With optB88-vdW, we obtain for tetragonal Sr₄SbPBr₂ (I4̄m2) (at 1 GPa) a V/N of 33 Å^3/atom.
Calculations on tetragonal LaScSe₂ (P4/mmm) with MS-B86bl yield a V/N of 25 Å^3/atom.
With PET-OMAD-S (machine-learned potential), we obtain for tetragonal Pt₃RhCu₂Al₆ (I4mm) a V/N of 14 Å^3/atom.
With HSE06 hybrid DFT, we obtain for Sc2PdAu (P4/mmm) a V/N of 19 Å^3/atom.
Calculations on hexagonal CsScS₂ (P6₃/mmc) with HISS yield a V/N of 26 Å^3/atom.
With r2SCAN meta-GGA, we obtain for TiW3CN3 (P-6m2) a V/N of 10 Å^3/atom.
Calculations on rhombohedral Y₄Ga₂Al (R3̄m) with SevenNet-0 (machine-learned potential) yield a V/N of 26 Å^3/atom.
Calculations on tetragonal LuScTe (P4/nmm) with r2SCAN meta-GGA yield a V/N of 24 Å^3/atom.
Calculations on tetragonal CaZnTa₂N₂O₄ (I4̄2m) with r2SCAN+D3(BJ) yield a V/N of 12 Å^3/atom.
Calculations on NbPt3 (Pm-3m) with BEEF-vdW yield a V/N of 16 Å^3/atom. Measurements on NbPt3 (P21/m) find a volume of 15.35 Å³/atom (diffraction).
Calculations on orthorhombic ZrTa₃Ge₂ (Fmm2) with SOGGA yield a V/N of 17 Å^3/atom.
With Tersoff (force field), we obtain for orthorhombic tridymite (SiO2) (C2221) (+0.8% uniaxial strain along [100]) a V/N of 16 Å^3/atom. Experimentally, unstrained SiO2 (C2221) has a volume of 15.08 Å³/atom (diffraction).
With GGA-PBEsol, we obtain for cubic Ta₂MoAu (Fm3̄m) a V/N of 17 Å^3/atom.
Calculations on tetragonal HgPbS₂ (P4̄m2) with rVV10 yield a V/N of 32 Å^3/atom.
With GGA-PBEsol, we obtain for La2Ag2O5 (C2/m) (-4.5% biaxial strain in the (100) plane) a V/N of 14 Å^3/atom.
With HSE06 hybrid DFT, we obtain for full-Heusler NbRu₂Ga a V/N of 14 Å^3/atom.
Calculations on tetragonal B₂NP (P4̄m2) with PET-OMat-S (machine-learned potential) yield a V/N of 9 Å^3/atom.
Calculations on monoclinic ordered Cs₀.₅Rb₁.₅TlInTe₂ (Pm) with GGA-PBEsol yield a V/N of 41 Å^3/atom.
Calculations on cubic ZrAgZn₂ (F4̄3m) with MS-B86bl yield a V/N of 17 Å^3/atom.
With CHGNet 0.3.0 (machine-learned potential), we obtain for C40 vanadium disilicide (P6₂22) (-2.4% uniaxial strain along [11-20]) a V/N of 13 Å^3/atom. When unstrained VSi2 (P6422) is measured, the volume is 12.82 Å³/atom (diffraction).
Calculations on orthorhombic TaPd₂ (Cmcm) (+0.8% biaxial strain in the (001) plane) with r2SCAN-L yield a V/N of 16 Å^3/atom. In the lab, unstrained TaPd2 (Immm) shows a volume of 15.36 Å³/atom (diffraction).
With MACE-MPA-0 (machine-learned potential), we obtain for trigonal Cu₃O (P3̄1m) a V/N of 11 Å^3/atom.
With PET-OMat-S (machine-learned potential), we obtain for PtCo3Al4 (P4/mmm) a V/N of 12 Å^3/atom.
Calculations on cuprite cuprous oxide (at 4 GPa) with HSE06 hybrid DFT yield a V/N of 13 Å^3/atom. As measured, Cu2O (Pn-3m) at ambient pressure has a volume of 12.97 Å³/atom (diffraction).
Calculations on hexagonal YAg (P6₃/mmc) with HSE06 hybrid DFT yield a V/N of 27 Å^3/atom. Experimentally, YAg (Pm-3m) has a volume of 23.52 Å³/atom (diffraction).
With PET-OMAD-S+D3(BJ) (machine-learned potential), we obtain for CdBr2 (R-3m) a V/N of 27 Å^3/atom.
Calculations on cubic Ti₄C (Pm3̄m) with OFR2 yield a V/N of 15 Å^3/atom.
With PBEsol+D3, we obtain for trigonal Mg₅ZnO₆ (P3̄m1) (at 20 GPa) a V/N of 8 Å^3/atom.
With GGA-PBEsol, we obtain for InGa4Sb5 (R3m) a V/N of 30 Å^3/atom.
With GAM, we obtain for tetragonal CsCo₂P₂ (I4/mmm) (+1.6% uniaxial strain along [001]) a V/N of 21 Å^3/atom.
With r2SCAN+D3(BJ)+SOC, we obtain for weberite-type La3TaO7 (Cmcm) (+1% uniaxial strain along [100]) a V/N of 15 Å^3/atom.
With PET-MAD-S 1.6 (machine-learned potential), we obtain for RbSnInBr6 (P312) a V/N of 39 Å^3/atom.